Calculated properties

We ran r2SCAN on gallium aluminum oxide (GaAlO3) in R3c and found that its bulk modulus is 244 GPa.
When Al4Ge3O12 in P21212 is calculated with r2SCAN, the electron mass in the lightest direction is 0.39 mₑ, the electron mass in the heaviest direction is 0.43 mₑ, the electrons' distance to the next band at their edge is 1.79 eV, the electrons' least distance to the next band, among the states near their edge is 1.63 eV, the distance from the electrons' edge to the other spin's is 0.00 eV and the hole mass in the lightest direction is 1.62 mₑ.
When palladium gold sulfide (Pd3AuS4) in Cmmm is calculated with r2SCAN, the shear modulus is 17 GPa and the Young's modulus is 48 GPa.
When Cr3Te4 (C2/m) is measured, the bulk modulus is 43 GPa (powder, synchrotron XRD in diamond anvil cell to 30 GPa). When chromium telluride (Cr3Te4) in I-43m is calculated with r2SCAN, the bulk modulus is 46 GPa.
When the (0001) surface plane of nickel gallium sulfide (NiGa2S4) in P-3m1 is calculated with r²SCAN+rVV10, the surface energy is 0.13 J/m2.
When the (021) surface plane of intermetallic SrPb2Bi in Cmcm is calculated with r²SCAN+rVV10 (remark: perhaps lowered by a distortion), the surface energy is 0.47 J/m2.
When strontium niobium oxide (Sr3Nb2O7) in I4/mmm is calculated with r²SCAN+rVV10, the surface energy of the lowest termination of the easiest face is 0.91 J/m² and the work function of the lowest termination of the easiest face is 2.20 eV.
We ran HSEsol on Ba16Ag15Sb15PH in Cm and found that its formation energy is -0.90 eV/atom.
When PbSe2O5 in C2/c is calculated with HSE06, the computed least direct gap is 3.90 eV and the computed band gap with spin-orbit coupling is 3.73 eV.
We ran r2SCAN on Hf3HgB5H in P-3m1 and found that its magnetic moment is 0.00 μB/atom.
We ran r2SCAN on Ca4Ga7AlO16 in Pm and found that its volume is 11.2 Å³/atom.
When the (100) surface plane of calcium oxide (CaO2) in Pa-3 is calculated with r2SCAN, the surface energy is 0.73 J/m2.